Calculated properties

Crystal	Space group	Case	observed	Functional	Remark	Maximum zone-center phonon frequency (no LO-TO splitting) [cm^-1]
Ag4OI2	No. 139	using the Na4OI2 cell parameters	-	SevenNet-l3i5 (machine-learned potential)	without LO-TO splitting	266
PbSnTe2	R-3m	-	Pb0.5Sn0.5Te (alloy, cubic rocksalt, Fm-3m): highest zone-centre phonon 29.04 cm⁻¹ (5 K, inelastic neutron scattering)	MACE-MPA-0 (machine-learned potential)	without LO-TO splitting	106
ZrTa2Ge3	No. 164	-	-	MACE-MPA-0 (machine-learned potential)	without LO-TO splitting	225
Ge2Si	I-4m2	-	-	Tersoff (force field)	without LO-TO splitting	441
InB2N3	Cmc21	-1.5% biaxial strain in the (100) plane	-	PET-OMAD-S (machine-learned potential)	without LO-TO splitting	1064
ordered Ta0.5Nb0.5N	No. 187	-	-	DFT-PBEsol	without LO-TO splitting	663
K5AgS3	P-62m	+3% biaxial strain in the (0001) plane	-	DFT-PBEsol	without LO-TO splitting	241
GeTi2O6	No. 5	-	-	SevenNet-0 (machine-learned potential)	without LO-TO splitting	946
CaGaAl2As	No. 156	-	-	PET-OMAD-S (machine-learned potential)	without LO-TO splitting	317
PbFCl-type YOCl	-	applied [001]–[100] shear of +3.38%	-	DFT-PBE	without LO-TO splitting	505
Li2SrGeS4	No. 121	(001)-plane biaxial strain: +1.6%	-	DFT (LDA)	without LO-TO splitting	389
HfMo2N3	No. 194	-	-	SevenNet-l3i5 (machine-learned potential)	without LO-TO splitting	598
InGaAlAs3	No. 156	-	-	DFT (LDA)	without LO-TO splitting	367
zinc-blende BP	F-43m	+2.25% biaxial strain in the (001) plane	unstrained BP (zinc blende, F-43m): highest zone-centre phonon 794 cm⁻¹ (300 K, Raman scattering)	GFN1-xTB (tight binding)	without LO-TO splitting	759
3R-WS2	-	(0001)-plane biaxial strain: -2.25%	unstrained WS2 (P63/mmc): highest zone-centre phonon 438.3 cm⁻¹ (powder, 300 K, infrared reflectance)	r2SCAN+D3(BJ)	without LO-TO splitting	450
tetragonal SrTiO3	No. 140	-3% biaxial strain in (001), no Poisson relaxation	unstrained SrTiO3 (cubic perovskite, Pm-3m): highest zone-centre phonon 546 cm⁻¹ (earlier experimental reports)	DFT (LDA)	without LO-TO splitting	920